GeSiCSn [Pmn21, No. 31], uniaxial strain ∥ [001]: -1% by DFT-HSE06 => calculated bandgap energy 0.79 eV
VZrSi2 [Pmmm, No. 47] by DFT-PBE (remark: doubtful) => mean Fermi speed 3.536 10⁵ m/s
Pt2Sn2S4Te3Se, two-dimensional structure, uniaxial strain of +4.5% parallel to the shortest primitive vector by DFT-PBEsol (remark: doubtful) => WF 4.78 eV
ScTlTe2 [I4/mcm] by DFT-r2SCAN (remark: without LO-TO splitting) => maximum zone-center phonon frequency (no LO-TO splitting) 278 cm^-1
ZrHf2Se4Te2 [C2/m, No. 12], (100) biaxial strain, ε = +4.5% by PBE+D3(BJ) (remark: doubtful) => electronic density of states near the Fermi level (within about 0.2 eV) 0.096 states/eV per atom
Mo3NbSe2Te6 [Cm, No. 8] by DFT (LDA) (remark: doubtful: it includes the strain energy of another functional's geometry) => enthalpy of formation -0.42 eV/atom
2H-WSSe, (0001) biaxial strain, ε = -1% by DFT-r2SCAN => calculated bandgap energy 1.08 eV [observed: WSSe (P3m1): optical gap 1.89 eV (film, 1 layer, 4 K, reflectance contrast and photoluminescence)]
NiTaSi [F-43m, No. 216] by LAK => electronic density of states near the Fermi level (within about 0.2 eV) 0.647 states/eV per atom, mean Fermi speed 4.081 10⁵ m/s
Ga3As2Sb [P3m1] by DFT-PBE => lattice parameter a 4.180 angstrom, unit-cell parameter c 10.24 angstrom, D_calc 5.152 g/cm^3, average distance from each atom to its closest neighbor 2.519 angstrom
ordered Cd0.25Zn0.75O [P-43m, No. 215] by DFT-PBE => CBM effective mass 0.09 m0
AlCl3 [C2/m, No. 12], (001) biaxial strain, ε = +0.75% by PBE+D3 => energy difference ΔE with respect to the unstrained lattice 0.763 meV atom⁻¹, direction-averaged in-plane stress σip (positive for tension) 0.683 GPa
hexagonal Li3P by DFT-r2SCAN => atomic volume 14.8 Å³/atom [observed: volume 14.63 Å³/atom (167 K, diffraction)]
InAl2Ga3N3P3 [P31m, No. 157] by DFT-PBE => modulus of rigidity (Hill average) 54.49 GPa, Young's modulus (Voigt–Reuss–Hill average) 139.2 GPa, elastic stiffness coefficient c11 177.9 GPa, elastic stiffness coefficient c12 72.26 GPa, elastic stiffness coefficient c13 54.49 GPa, elastic stiffness coefficient c33 217.5 GPa
Pb2Sn2O5Te [I422], at 2 GPa by DFT-PBEsol => electronic density of states near the Fermi level (within about 0.2 eV) 0.187 states/eV per atom
CoPdCaSb2 [P-4m2, No. 115] by PET-OMat-S (machine-learned potential) => enthalpy of formation -0.44 eV/atom
Cu2InAlO4 [P-3m1] by r²SCAN+D3(BJ) => CBM effective mass 0.56 m0
Hf3Nb4C3N4 [Cm], +0.5% uniaxial strain along [010] by SevenNet-l3i5 (machine-learned potential) => energy difference ΔE with respect to the unstrained lattice 0.270 meV atom⁻¹, uniaxial stress (+ tensile, − compressive) 1.508 GPa
CoIrRuTa [Pmmm, No. 47] by vdW-DF => electronic density of states near the Fermi level (within about 0.2 eV) 0.841 states/eV per atom, mean Fermi speed 3.960 10⁵ m/s
ordered Zr0.5Ti0.5O2 [Pmmm, No. 47] by PET-MAD-S 1.6 (machine-learned potential) => atomic volume 11.7 Å³/atom
BaSr2Zr3O9 [P-3m1] by rigid-ion Morse (force field) => atomic volume 14.5 Å³/atom
pyrochlore In2Ge2O7, (110) biaxial strain, ε = -0.5% by DFT-r2SCAN (remark: doubtful) => mh* (harmonic average over directions) 1.827 m0
SnTi2Ba3O9 [Cmmm, No. 65] by MACE-MPA-0 (machine-learned potential) => atomic volume 13.6 Å³/atom
HgTe [F-43m], +3% shear strain between [110] and [001] by DFT-PBE => energy difference ΔE with respect to the unstrained lattice 1.839 meV atom⁻¹, shear stress σs 0.535 GPa
Pb2ZrTiO6 [I4/m], +1.5% biaxial strain in the (001) plane by DFT-PBEsol => lattice parameter a 5.737 angstrom, unit-cell parameter c 8.027 angstrom, D_calc 8.165 g/cm^3, average distance from each atom to its closest neighbor 2.116 angstrom, smallest first-neighbour distance of lead 2.652 angstrom, d_max from Pb to its first coordination shell 3.071 angstrom
L12 Pt3Sc [Pm-3m, No. 221] by DFT-PBEsol => electronic density of states near the Fermi level (within about 0.2 eV) 0.673 states/eV per atom, mean Fermi speed 3.918 10⁵ m/s, polarization-averaged intraband plasma energy 4.886 eV, ⟨ρλ⟩ (orientational average) 10.14 10⁻¹⁶ Ω m²
Sc2BiLaO6 [R32, No. 155] by RPBE => calculated Eg^dir 1.830 eV
LaMn2Ge2 [I4/mmm], -4.5% biaxial strain in the (001) plane by MACE-MPA-0 (machine-learned potential) => energy difference ΔE with respect to the unstrained lattice 21.09 meV atom⁻¹, direction-averaged in-plane stress σip (positive for tension) -3.922 GPa
Ni3TeP3Cl3 [R3, No. 146], uniaxial strain ∥ [0001]: +1.6% by PBE+D3(BJ) => mean transverse strain ε_trans -0.364 %
Cu7Ni [C2/m, No. 12] by EAM (force field) => frequency of the lowest Γ-point optical mode (negative values denote imaginary frequencies) 106.3 cm^-1
CdGeO3 [R-3c, No. 167], (0001) biaxial strain, ε = -1% by HSE06@PBE => calculated bandgap energy 2.85 eV
AlFe2Tm [Pnma, No. 62] by DFT-PBE => lattice parameter a 7.628 angstrom, b lattice parameter 6.315 angstrom, unit-cell parameter c 5.527 angstrom
AlCu2Co [Immm, No. 71], (001) biaxial strain, ε = +0.75% by DFT-PBEsol => atomic volume 11.6 Å³/atom